{"compound": "Sb6SSe2Te6", "space_group": "Cm", "method": "PBE+D3(BJ)", "calculated Eg (direct) [eV]": 0.307}
{"compound": "PtGeSb2Te5", "space_group": "P3m1, trigonal", "system": "neutral antimony monovacancy (site 2 of 2), 36-atom cell, from the pure elements", "method": "MACE-MPA-0 (machine-learned potential)", "remark": "doubtful: it includes the strain energy of another functional's geometry", "defect formation energy [eV]": -0.21}
{"compound": "cubic GaP (110) surface", "system": "11.7 Å film", "method": "DFT (PBE)", "ionization potential [eV]": 5.32, "measured": "ionisation energy = 5.95 eV ((110) face)"}
{"compound": "Mo3Se2S4", "space_group": "P1, triclinic", "method": "PBE+D3(BJ)", "length of lattice vector a [angstrom]": 5.527, "lattice constant b [angstrom]": 5.529, "length of lattice vector c [angstrom]": 6.403, "calculated density [g/cc]": 5.857, "average nearest-neighbor distance [angstrom]": 2.426, "avg. interlayer spacing [angstrom]": 6.148}